compound & space group & case & method & remark & result & experimental value \\
\hline
monoclinic Ga₈Si₃GeO₄ & C2 & +3% (100) biaxial strain & r2SCAN & - & distance from Ga to its farthest first-shell neighbor 2.188 Å; out-of-plane strain normal to (100) -1.913 % & - \\
VCo & Pm-3m & - & HSE06 & - & density of states within about 0.2 eV of the Fermi energy 0.268 states/eV per atom; spin polarization near the Fermi level 60.98 %; max. atomic spin moment ms 1.798 μ_B & - \\
L21 FeCo₂Ga & - & 6 GPa & SevenNet-0 (machine-learned potential) & - & V/N 11.3 Å³ per atom & FeCo2Ga (Fm-3m) at ambient pressure: volume 11.80 Å³/atom (diffraction) \\
tetragonal Ti₃Co₂Cu₂ & I4/mmm & 3 GPa & rSCAN & - & density of states within about 0.2 eV of the Fermi energy 0.681 states/eV per atom; spin polarization near the Fermi level -26.28 %; max. atomic spin moment ms 1.289 μ_B & - \\
tetragonal BaCu₃Si & P4/nmm & - & PBEsol & - & bulk modulus 75 GPa & - \\
trigonal Co₃Ag₄Cu₅ & P3m1 & - & SevenNet-0 (machine-learned potential) & - & c44 25.35 GPa; Poisson's ratio νH in the Hill approximation 0.364; longitudinal acoustic velocity (polycrystalline average) 4.140 km s⁻¹; transverse wave speed cT in a polycrystalline solid 1.917 km s⁻¹; θD^el 267.3 K & - \\
cubic HfZrIrCo & F4̄3m & - & r2SCAN+rVV10 & not the ground state & density of states within about 0.2 eV of the Fermi energy 0.476 states/eV per atom; mean Fermi velocity ⟨vF⟩ 4.298 10⁵ m/s; spin polarization near the Fermi level 49.03 %; max. atomic spin moment ms 1.682 μ_B & - \\
MgLi2SiS4 & I-42m & - & DD-r2SCANH & - & calculated VBM–CBM gap 5.11 eV & - \\